Crystal  Symmetry  System  Functional  Remark  Result  measured
chalcopyrite AgInS2  I-42d  +3% biaxial strain in the (110) plane  PET-OMat-S (machine-learned potential)  -  atomic volume 26.0 A^3/atom  unstrained AgInS2 (I-42d): volume = 24.16 Å³/atom (diffraction)
WMoS<sub>2</sub>Se<sub>2</sub>  -  nanosheet, isotropic in-plane strain of +1.5%  PET-OMat-S (machine-learned potential)  without LO-TO splitting  highest optical phonon frequency at Γ 391 1/cm  -